First-principles data

[r2SCAN] V5Al3 (space group C2/m), Mo substitutional on vanadium (Mo_V) (next to 4 Al and 8 V), sublattice concentration 1/20: DOS within ~0.4 eV of EF = 0.777 states/eV per atom
[LDA] SnSe3(100) surface (space group P2_1/m), d_slab = 11.1 Å: CBM depth below vacuum = 4.69 eV
[PBEsol] VRhAs, (100) film, thickness ~12 Å, P replacing the outermost As atoms: net magnetization = 0.06 μB/atom
[r2SCAN] CaRuBN(100) surface (space group P4/nmm), d_slab = 7.1 Å: DOS within ~0.2 eV of EF = 0.569 states/eV per atom
[PBEsol] Fr2Tl3I5 (space group C2/m), (010) surface, 10.1 Å film: ionization energy = 4.73 eV
[HSE03] LiSnBr3, neutral Sn vacancy in a sheet, 20-atom cell: theoretical highest occupied to lowest unoccupied eigenvalue gap = 1.651 eV
[r2SCAN+rVV10] TaWCo4(10-10) surface (space group P6_3mc), d_slab = 4.0 Å: surface energy σ = 3.08 J/m2
[PET-OMAD-S+D3(BJ) (machine-learned potential)] SiGe4C3 (space group I-42m): ΔHf = 0.45 eV per atom
[MACE-MPA-0 (machine-learned potential)] MgSc2Pd3 (space group P4/mmm): C44 = 44.03 GPa, ν_VRH = 0.338, polycrystalline longitudinal sound velocity = 4.497 km/s, S-wave velocity of the polycrystalline material = 2.224 km/s, Debye temperature from elastic constants = 286.1 K
[HSE06] trirutile lithium hexafluorotitanate: unit-cell edge length a = 4.652 Å, length of lattice vector c = 8.946 Å [experiment: a = 4.63, c = 8.935 Å (diffraction)]
[optB86b-vdW] SrNiTeO6 (space group P312), neutral Sr self-interstitial (Sr_i), relative to the pure elements, supercell of 27 atoms (remark: doubtful: it includes the strain energy of another functional's geometry): defect formation energy = -2.31 eV
[r2SCAN] CoCu5Sn6 (space group R-3): V/N = 18.2 Å^3/atom